{"formula": "monoclinic intermetallic Hg2Pt2Ga", "sg": "C2/c", "xc": "PET-OMat-S (machine-learned potential)", "formation energy [eV/atom]": -0.2}
{"formula": "hexagonal HfNiGe (hafnium nickel germanide)", "sg": "P-62m", "xc": "r²SCAN", "volume [Å³/atom]": 15}
{"formula": "Re2Co3Zn", "sg": "P-3m1", "xc": "SevenNet-0 (machine-learned potential)", "remark": "doubtful: this method may have relaxed the cell to another structure than the given one", "volume [Å³/atom]": 12}
{"formula": "tetragonal ordered Mg0.5Cd0.5Zn2Rh4Si", "sg": "I4/mmm", "xc": "SevenNet-l3i5 (machine-learned potential)", "remark": "without LO-TO splitting", "highest zone-center phonon frequency [cm-1]": 303}
{"formula": "InB3P3As", "sg": "Cm", "case": "+1% biaxial strain in the (001) plane, other dimensions held", "xc": "r²SCAN", "mean distance to the nearest neighbour [Å]": 2.084, "shortest distance from In to its first shell of neighbours [Å]": 2.384, "longest distance from In to its first shell of neighbours [Å]": 2.452}
{"formula": "monoclinic Ba3Au2P4 (barium gold phosphide)", "sg": "C2/m", "xc": "r²SCAN", "remark": "doubtful", "density of states within about 0.2 eV of the Fermi level [states/eV per atom]": 0.340}
{"formula": "cubic NaAu3MnTe4 (sodium gold manganese telluride)", "sg": "P-43m", "case": "at the lattice parameters of NaAu3TiTe4", "xc": "r2SCAN+SOC", "remark": "doubtful", "density of states within about 0.2 eV of the Fermi level [states/eV per atom]": 0.470}
{"formula": "TaW7", "sg": "P4/mmm", "case": "+2% biaxial strain in the (100) plane, other dimensions held", "xc": "N12", "density of states within about 0.2 eV of the Fermi level [states/eV per atom]": 0.377, "energy relative to the unstrained cell [meV/atom]": 24.70, "mean in-plane stress, positive in tension [GPa]": 12.65}
{"formula": "rhombohedral Mg2YAsO6", "sg": "R3", "case": "ordered R3 structure with 23% unlike-atom pairs", "xc": "r²SCAN", "formation energy [eV/atom]": -2.7}
{"formula": "hexagonal Mn4AuC2As", "sg": "P-6m2", "xc": "r2SCAN+rVV10", "formation energy [eV/atom]": -0.1}
{"formula": "cubic NaCaHfNbO6", "sg": "F-43m", "xc": "r²SCAN", "formation energy [eV/atom]": -3.2}
{"formula": "Bi2Se2Te", "sg": "R3m", "case": "+3% biaxial strain in the (0001) plane", "xc": "HSE06+D3", "strain normal to the (0001) plane [%]": -3.289}
{"formula": "monoclinic intermetallic Mn6ZnSn", "sg": "Pm", "xc": "r²SCAN", "net magnetic moment [μB/atom]": 0.0}
{"formula": "monoclinic ordered In0.375Ga0.625P0.875Sb0.125", "sg": "Pm", "xc": "PET-OMat-S (machine-learned potential)", "volume [Å³/atom]": 24}
{"formula": "tetragonal intermetallic Y2ZrIr3", "sg": "P4/mmm", "xc": "PET-MAD-S 1.6 (machine-learned potential)", "formation energy [eV/atom]": -0.9}
{"formula": "triclinic C14H18Br2I2N2", "sg": "P-1", "xc": "r²SCAN", "volume [Å³/atom]": 13, "experiment": "volume 12.17 Å³/atom (120 K, diffraction)"}
{"formula": "ReFeGe", "sg": "P63/mmc", "xc": "MACE-MPA-0 (machine-learned potential)", "remark": "without LO-TO splitting", "highest zone-center phonon frequency [cm-1]": 238}
{"formula": "monoclinic Hf2ZrO (hafnium zirconium oxide)", "sg": "Cc", "case": "(001) biaxial strain, ε_∥ = +1%, ε_⊥ = 0", "xc": "MACE-MPA-0 (machine-learned potential)", "energy relative to the unstrained cell [meV/atom]": 3.986, "mean in-plane stress, positive in tension [GPa]": 3.569}
{"formula": "orthorhombic ordered In0.8Al0.2P0.8Sb0.2", "sg": "Imm2", "xc": "HSE06", "calculated smallest direct gap [eV]": 1.099}
{"formula": "tetragonal Ac2HfN2Se2", "sg": "I4/mmm", "xc": "r²SCAN", "onset of strong absorption (10 per μm) [eV]": 2.923, "reflectance at 589 nm [%]": 24.84, "refractive index at 589 nm": 2.971, "extinction coefficient at 589 nm": 0.204, "refractive index at 193 nm": 2.658, "extinction coefficient at 193 nm": 2.023}
{"formula": "rhombohedral intermetallic Ta3W4", "sg": "R3m", "xc": "SevenNet-0 (machine-learned potential)", "elastic constant C44 [GPa]": 44.44, "Poisson's ratio (Hill average)": 0.417, "longitudinal speed of sound in a polycrystal [km/s]": 4.375, "transverse speed of sound in a polycrystal [km/s]": 1.648, "elastic Debye temperature [K]": 216.8}
{"formula": "orthorhombic SrCuO2 (strontium copper oxide)", "sg": "Cmmm", "xc": "N12", "density of states within about 0.2 eV of the Fermi level [states/eV per atom]": 0.291}
{"formula": "Ag2MgSnSe2Te2", "sg": "C2", "xc": "PET-OMat-S (machine-learned potential)", "bulk modulus [GPa]": 39}
{"formula": "tetragonal K2MnBr4 (potassium manganese bromide)", "sg": "I4/mmm", "case": "at the lattice parameters of Rb2MnBr4", "xc": "LDA", "calculated band gap [eV]": 0.7}